1. Cu₂Ba₂SO₃ in Fmmm: HSE06 cell volume per atom 17.6 A^3/atom
2. VTa₄Ge₃ in I4/mcm: r²SCAN formation energy -0.41 eV/atom
3. Al₂Ni₂TaTiSi₂ in Pmm2: GGA-PBEsol bulk modulus B0 154 GPa
4. Ni₅Co₅Y₂ in Pmmm, substitutional Pt on the Co site (next to 3 Co and 5 Ni), substituted fraction x = 1/10: GGA-PBEsol electronic density of states near the Fermi level (within about 0.4 eV) 1.244 states/eV per atom, spin polarisation in the vicinity of the Fermi level -49.62 %, total magnetic moment per cell 15.69 μ_B, largest local spin magnetic moment μ_spin 1.526 μ_B
5. PtSn₃S₇Se in Cm, substitutional Sb on the S site (site 4 of 5), substituted fraction x = 1/14: LDA (remark: doubtful: it includes the strain energy of another functional's geometry) substitutional energy 1.56 eV
6. Cu₅NiRu₂ in P3m1: r²SCAN formation energy 0.17 eV/atom
7. GaV₂C in R3m, (112̄0) slab, 8.7 Å thick layer: r²SCAN electron work function 3.65 eV
8. K₂TeBr₄I₂ in C2/m, (001) slab, 6.4 Å thick layer: HISS theoretical bandgap energy 2.94 eV
9. NbCrCa₂O₆ in P2₁/c, neutral Nb monovacancy, simulation box of 40 atoms: HSE06 (remark: not the ground state) avg. 1NN radial relaxation around the defect (+ outward, − inward) 0.266 Å, largest displacement of a host atom 0.371 Å
10. GaZnRhIr in F4̄3m, (110) slab, 4.2 Å thick layer: HSE12 electron work function 4.82 eV
11. ZrMoN2 in Pnma, (010) surface, 7.6 Å film: PET-MAD-S 1.6 (machine-learned potential) surface formation energy 2.51 J m-2
12. LaPdGaN in P4/nmm, neutral Ga vacancy, 32-atom cell: PBEsol+DMFT highest long-lived on-site d-electron moment in the paramagnetic (PM) phase 0.018 μ_B, instantaneous d-shell moment (maximum over sites) 0.730 μ_B
13. CsCl-type AlIr, substitutional Pb on the Ir site, substituted fraction x = 1/16: MS0 (remark: doubtful: it includes the strain energy of another functional's geometry) substitutional energy 5.87 eV
14. TiHf₂Se₆, freestanding sheet: LDA VBM depth below vacuum 5.63 eV
15. SnZn₅Ti₂ in Pbam, substitutional Cd on the Zn site (site 3 of 3), substituted fraction x = 1/20: HSE06 electronic density of states near the Fermi level (within about 0.4 eV) 0.340 states/eV per atom
16. Cs2AuCdO in P-1, neutral Cs vacancy (3-fold site), 30-atom cell, from the pure elements: HSE06 (remark: doubtful: it includes the strain energy of another functional's geometry) formation energy E_f 1.06 eV
17. Ru2Co3NiAl6 in Pmmm, neutral Ni-on-Al antisite (next to 6 Al, 4 Co, 2 Ni and 2 Ru), 24-atom cell, from the pure elements: HSE06 (remark: doubtful: it includes the strain energy of another functional's geometry) formation energy E_f 0.79 eV
18. ordered In₀.₂₅Al₀.₇₅As₀.₅Sb₀.₅ in P3m1: r²SCAN lattice constant a 4.243 Å, cell length c 14.06 Å
19. PdHf₂Si₂ in C2/m, (010) slab, 7.8 Å thick layer: HSE06 theoretical bandgap energy 0.00 eV
20. Co₄YBaP₄ in P4/mmm, (101) slab, 10.6 Å thick layer: HISS electronic density of states near the Fermi level (within about 0.2 eV) 0.218 states/eV per atom
21. AlRbPH in P6₃mc, (112̄0) slab, 9.9 Å thick layer: r²SCAN surface formation energy 0.52 J m-2
22. WC-type MoN in P6̄m2, substitutional Sc on the Mo site, doped with 5.56% scandium: r2SCAN+SOC electronic density of states near the Fermi level (within about 0.4 eV) 0.515 states/eV per atom
23. PtAg15 in P-6m2, neutral Ag vacancy (site 1 of 5), 32-atom cell, Ag-rich: GGA-PBEsol formation energy E_f 0.81 eV
24. In₃Ag₁₃ in Amm2: r2SCAN+rVV10 (remark: doubtful) electronic density of states near the Fermi level (within about 0.4 eV) 0.249 states/eV per atom
25. CrCoO₄ in Cmcm: HSE06 lattice constant a 5.460 Å, b-axis lattice constant 8.343 Å, cell length c 6.398 Å, mass density 3.986 g/cm^3, avg. NN distance rNN 1.695 Å, separation of the closest pair of atoms 1.594 Å; vs observed: a = 5.524, b = 8.308, c = 6.234 Å (diffraction, on the paper's own axes); CrCoO4 (phase not stated): density = 4 g/cm³ (298 K)
26. Zn₃AuNi in P2₁/m: PET-OMat-S (machine-learned potential) (remark: without LO-TO splitting) highest-frequency Γ mode without LO–TO splitting 199 cm-1
27. ZnPd₂LaMg in I4̄m2, (100) slab, 8.0 Å thick layer: HSE06 theoretical bandgap energy 0.00 eV
28. GaPdO₂ in R3̄m, (112̄0) slab, 7.3 Å thick layer: vdW-DF3-opt2 (remark: doubtful: it includes the strain energy of another functional's geometry) surface formation energy 1.44 J m-2
29. CaBSi in P6̄m2, substitutional C on the B site, doped with 25% carbon: r²SCAN electronic density of states near the Fermi level (within about 0.4 eV) 0.312 states/eV per atom
30. Pd₃Pt in I4/mmm, (100) slab, 3.9 Å thick layer: PET-OMAD-S (machine-learned potential) surface formation energy 1.84 J m-2
31. RuOsPO5 in C2/c: GGA-PBEsol electronic density of states near the Fermi level (within about 0.4 eV) 0.193 states/eV per atom, energy relative to the composition-weighted average of Os₂PO₅ and Ru₂PO₅ in their I41/amd forms -6.278 meV/atom
32. FeCo2PdNi4 in P-4m2, neutral Fe-on-Ni antisite (next to 4 Co, 4 Ni and 4 Pd), 32-atom cell, from the pure elements: GGA-PBEsol formation energy E_f -0.19 eV